When WSi4As2P4 [P-6m2] (temperature: 300) is calculated with HSE06+D3, the lattice part of the thermal conductivity parallel to c at room temperature (Boltzmann transport theory, HSE06 hybrid DFT) is 2.22 W/m·K.

When Co3IrO6 [R3] is calculated with r²SCAN, the bulk modulus K is 273 GPa.

When ThZr6Ni7In3PbBi3 [R3] is calculated with r2SCAN+rVV10, the theoretical electronic band gap is 0.51 eV.

When NaAgSbAs [Pna2_1] is calculated with HSE06, the V/N is 25.3 Å³ per atom.

We ran r²SCAN on Zr4Mo3Re3Tc2 [P4/mmm] and found that its V/N is 16.9 Å³ per atom.

We ran r²SCAN on the (01-15) surface plane of Ba3Gd4O9 [R32] and found that its E_surf is 0.95 J/m².

We ran r2SCAN+rVV10 on Rb2TeSeS [Cc] and found that its theoretical electronic band gap is 1.15 eV.

When marcasite-type FeP2 [Pnnm] is calculated with HSE06, the theoretical electronic band gap is 1.57 eV. In experiments on FeP2 (Pnnm), the band gap is 0.37 eV.